Simulation summary

CaCu5-type Co5La (space group P6/mmm) ((0001) plane strained biaxially by +1.5%, remaining dimensions unchanged) was studied in GGA-PBE, where its magnetization M equals 1.2 μ_B/atom. Experiment gives unstrained Co5La (CaCu5 type, P6/mmm) a saturation moment per atom of 1.18 μB (4.2 K).

GaNi3 (space group Pm-3m) was studied in GGA-PBEsol, where its magnetization M equals 0.2 μ_B/atom. Measurements on GaNi3 (Pm-3m) find a saturation moment per atom of 0.122 μB (doped with 1 at.% Fe; printed per Fe atom, magnetization).

GdTiGe (space group I4/mmm) (-3% biaxial strain in the (001) plane) was studied in GGA-PBEsol, where its magnetization M equals 2.7 μ_B/atom. As measured, unstrained GdTiGe (I4/mmm) has a saturation moment per atom of 2.333 μB (polycrystal, 10 K, saturation magnetisation).

spinel Ni2ZnO4 (+2% equibiaxial strain in (111)) was studied in GGA-PBEsol, where its magnetization M equals 0.3 μ_B/atom.

CrF3 (space group R-3c) was studied in GGA-PBEsol, where its magnetization M equals 0.8 μ_B/atom.

Within GGA-PBE, Mn2SeSO8 (space group Amm2) is found to have a magnetization M of 0.8 μ_B/atom.

Pd6CoMn (space group P4/mmm) was studied in LDA, where its magnetization M equals 0.9 μ_B/atom.

MnP-type iron(III) phosphide (-2% equibiaxial strain in (001)) was studied in GGA-PBEsol (remark: not the ground state), where its magnetization M equals 0.2 μ_B/atom.

TiCoLi2O4 (space group P1) (ordered, space group Cm) was studied in GGA-PBE, where its magnetization M equals 0.4 μ_B/atom.

VTiO4 (space group Pmmm) (-1.5% equibiaxial strain in (001)) was studied in GGA-PBE, where its magnetization M equals 0.2 μ_B/atom.

InCuGdO4 (space group I4mm) (pressure: 6 GPa) was studied in GGA-PBEsol, where its magnetization M equals 1.0 μ_B/atom.

CsFeTiF6 (space group Imma) was studied in PBE+U, where its magnetization M equals 0.6 μ_B/atom.

InMn2LiTe4 (space group I-42m) was studied in GGA-PBEsol, where its magnetization M equals 0.0 μ_B/atom.

Within GGA-PBE, Cd2Pt2VCr (space group R3m) (remark: not the ground state) is found to have a magnetization M of 1.0 μ_B/atom.

Within GGA-PBE, NdCsO2 (space group I41/amd) is found to have a magnetization M of 0.8 μ_B/atom.

Within GGA-PBE, Cr2Fe2Ni (space group Fmm2) is found to have a magnetization M of 0.9 μ_B/atom.

Within GGA-PBEsol, IrMn3N (space group P-4m2) is found to have a magnetization M of 0.0 μ_B/atom.

Within PBE+U, Ca2CuNi2O5 (space group Cmmm) is found to have a magnetization M of 0.0 μ_B/atom.

Within RPBE, Sn4CuFe6 (space group R-3m) (pressure: 20 GPa) is found to have a magnetization M of 1.0 μ_B/atom.

ordered In0.5Al0.5VO4 (space group P-3m1) was studied in PBE+U, where its magnetization M equals 0.0 μ_B/atom.

Within GGA-PBEsol, Pd9PtFe2 (space group P4/mmm) is found to have a magnetization M of 0.8 μ_B/atom.

LiLaVO4 (space group P4/nmm) (spins alternating (100) planes) was studied in r2SCAN+rVV10, where its magnetization M equals 0.0 μ_B/atom.

Within PBE+U, V2Na2K2O7 (space group P63/mmc) is found to have a magnetization M of 0.0 μ_B/atom.

Within GGA-PBE, Hf4CoCu (space group C2/m) (+0.75% uniaxial strain along [010]) is found to have a magnetization M of 0.1 μ_B/atom.